We ran r2SCAN on tetragonal BaCaMn₂Bi₄ intermetallic (P4mm) (+2% biaxial strain in the (100) plane) (remark: not the ground state) and found that its magnetic moment per atom is 1.1 Bohr magnetons per atom. We ran r2SCAN on cubic strontium scandium rhenium oxide (Sr₂ScReO₆) (Fm3̄m) (+1.5% biaxial strain in the (001) plane) (remark: doubtful) and found that its magnetic moment per atom is 0.2 Bohr magnetons per atom. When orthorhombic Lu₃Ni₂Sn₂ intermetallic (Pbcm) is calculated with PBE, the magnetic moment per atom is 0.0 Bohr magnetons per atom. We ran r2SCAN+rVV10 on Ir (Im-3m) and found that its magnetic moment per atom is 0.8 Bohr magnetons per atom. We ran PBEsol on tetragonal lithium iron telluride (Li₂FeTe₂) (P4̄m2) (+1% biaxial strain in the (001) plane) (remark: not the ground state) and found that its magnetic moment per atom is 0.8 Bohr magnetons per atom. We ran PBE+U on monoclinic copper cobalt tungsten oxide (CuCoW₂O₈) (C2/c) and found that its magnetic moment per atom is 0.0 Bohr magnetons per atom. We ran r2SCAN on TiZrN2 (P-6m2) (on the lattice of HfZrN2) and found that its magnetic moment per atom is 0.2 Bohr magnetons per atom. We ran PBE on orthorhombic MoCr₂Sn₆ intermetallic (C222) (remark: not the ground state; doubtful) and found that its magnetic moment per atom is 0.6 Bohr magnetons per atom. We ran HSE06 on Sr2ZrVO6 (P4/mmm) (+1.5% biaxial strain in the (001) plane) and found that its magnetic moment per atom is 0.1 Bohr magnetons per atom. When LaScMn2O6 (P-3m1) is calculated with PW91, the magnetic moment per atom is 0.8 Bohr magnetons per atom. When tetragonal Fe₃Co₂Ni intermetallic (P4/mmm) is calculated with r2SCAN, the magnetic moment per atom is 2.2 Bohr magnetons per atom. When cubic barium lanthanum iridium oxide (Ba₂LaIrO₆) (Fm3̄m) is calculated with PBE, the magnetic moment per atom is 0.2 Bohr magnetons per atom. We ran optB86b-vdW on Ti2TaCo6Al3 (Pmm2) (+0.5% biaxial strain in the (001) plane) and found that its magnetic moment per atom is 0.0 Bohr magnetons per atom. We ran PBE on triclinic copper vanadium oxide (CuV₂O₆) (P1̄) (+1.5% biaxial strain in the (010) plane, other dimensions held) and found that its magnetic moment per atom is 0.1 Bohr magnetons per atom. When monoclinic manganese iron boride (MnFeB₈) (P2/m) is calculated with PBEsol, the magnetic moment per atom is 0.0 Bohr magnetons per atom. Experimentally, Fe0.25Co0.25Ni0.25Pt0.25 (alloy, Fm-3m) has a saturation moment per atom of 1.456 μB (50 K, isothermal magnetization curve). When orthorhombic FeCoPtNi intermetallic (Pmmm) is calculated with MS2, the magnetic moment per atom is 1.5 Bohr magnetons per atom. When tetragonal Ca₂MnO₃F (P4/nmm) is calculated with r2SCAN, the magnetic moment per atom is 0.6 Bohr magnetons per atom. We ran PBEsol on tetragonal chromium copper telluride (CrCuTe₂) (P4/mmm) and found that its magnetic moment per atom is 0.9 Bohr magnetons per atom. We ran PBEsol on orthorhombic ruthenium palladium cobalt silicide (RuPd₂Co₃Si₃) (Amm2) (+1.5% shear strain between [001] and [100]) and found that its magnetic moment per atom is 0.2 Bohr magnetons per atom. We ran LDA on Bi2MnGeTe5 (P3m1) and found that its magnetic moment per atom is 0.6 Bohr magnetons per atom. Experimentally, CoPt (CuAu type, P4/mmm) has a saturation moment per atom of 1 μB (0 K, ordered state). We ran vdW-DF-C09 on L11 CoPt and found that its magnetic moment per atom is 1.1 Bohr magnetons per atom. In the lab, BaFeO3 (cubic perovskite, Pm-3m) shows a saturation moment per atom of 0.7 μB (powder, in a saturating field, magnetisation). When cubic BaFeO₃ (Pm3̄m) (spins ferromagnetic) is calculated with revPBE, the magnetic moment per atom is 0.7 Bohr magnetons per atom. We ran PBEsol on trigonal RuCoNi intermetallic (P3m1) and found that its magnetic moment per atom is 0.6 Bohr magnetons per atom. Experimentally, FeCoPdNi (alloy, Fm-3m) has a saturation moment per atom of 1.453 μB (50 K, isothermal magnetization). When orthorhombic FeCoPdNi intermetallic (Pmmm) is calculated with MS2, the magnetic moment per atom is 1.5 Bohr magnetons per atom. We ran PBE on tetragonal chromium niobium nitride (CrNbN₂) (P4/mmm) (-0.8% uniaxial strain along [001]) and found that its magnetic moment per atom is 0.6 Bohr magnetons per atom. When Fe7Co (Im-3m) (+2% biaxial strain in the (001) plane) is calculated with r2SCAN, the magnetic moment per atom is 2.5 Bohr magnetons per atom. When trigonal MnNiAsBr (P3m1) (at 16 GPa) is calculated with revPBE, the magnetic moment per atom is 0.7 Bohr magnetons per atom. We ran LAK on hexagonal zirconium iron germanide (Zr₂Fe₃Ge) (P6₃/mmc) (+3% uniaxial strain along [0001]) and found that its magnetic moment per atom is 0.8 Bohr magnetons per atom. In the lab, Ni3Al (L12, Pm-3m) shows a saturation moment per atom of 0.0575 μB. When trigonal Ni₃Al intermetallic (P3̄m1) is calculated with r2SCAN, the magnetic moment per atom is 0.0 Bohr magnetons per atom. We ran LDA (VWN) on tetragonal Fe₃MnPtNi intermetallic (P4mm) (remark: doubtful) and found that its magnetic moment per atom is 1.0 Bohr magnetons per atom. We ran PBEsol on rhombohedral bismuth ruthenium iron oxide (Bi₂RuFeO₆) (R3) and found that its magnetic moment per atom is 0.4 Bohr magnetons per atom. We ran PBEsol on Mg3FeF8 (Cmmm) (+3.6% shear strain between [010] and [100]) and found that its magnetic moment per atom is 0.3 Bohr magnetons per atom.